Calculated properties

S1 Se1 Zn2 in P-4m2, tetragonal, -1% uniaxial strain along [100] by HSE06@PBE -> computed direct gap Eg,dir 2.708 eV
Mg1 N2 Si1 in P3m1, trigonal by PBE+D3(BJ) -> formation energy per atom -0.90 eV atom⁻¹
niobium phosphide (NbP) in I41md, tetragonal, +1.5% biaxial strain in the (100) plane by GGA-PBE -> cell volume per atom 16.3 A^3/atom
Ge1 S1 Se1, 2D sheet, +0.8% biaxial strain in its plane by GGA-PBE -> computed electronic band gap 0.19 eV
KYHf2O6 in Amm2 by GGA-PBEsol (remark: doubtful) -> electron band mass 1.09 mₑ
Sr2HfSnO6 in I4/m by r²SCAN (remark: doubtful: it includes the strain energy of another functional's geometry) -> formation energy per atom -3.14 eV atom⁻¹
As1 In6 P5 in C222, orthorhombic by DFT-LDA -> electron band mass 0.03 mₑ
indium gallium oxide (InGaO3) in R3c, rhombohedral, +3% biaxial strain in the (11-20) plane by PET-MAD-S 1.6+D3(BJ) (machine-learned potential) -> E_strained − E_unstrained 17.45 meV per atom, ⟨σ∥⟩ (tension positive) 7.980 GPa
gallium antimonide (GaSb), on the lattice of InSb by r²SCAN -> GH 23.27 GPa, aggregate Young's modulus Y (VRH) 47.42 GPa, elastic stiffness coefficient c11 41.47 GPa, elastic stiffness coefficient c12 3.90 GPa, elastic stiffness coefficient c44 26.85 GPa, Poisson's ratio from the Hill-averaged bulk and shear moduli 0.019 [experiment: unstrained GaSb (phase not stated): shear modulus = 34.2 GPa (isotropic average); unstrained GaSb (zincblende, F-43m): Young's modulus = 88 GPa (isotropic polycrystal average), Poisson's ratio = 0.31]
high quartz (SiO2), -0.5% uniaxial strain along [0001] by WC -> E_strained − E_unstrained 0.107 meV per atom, uniaxial stress (tension positive) -0.498 GPa
Ag2 Sc2 Se3 Te1 in Fmm2, orthorhombic by GGA-PBEsol -> computed electronic band gap 1.25 eV
D022 VNi3 in I4/mmm, tetragonal by CHGNet 0.3.0 (machine-learned potential) -> cell volume per atom 11.1 A^3/atom [experiment: volume = 11.14 Å³/atom (diffraction)]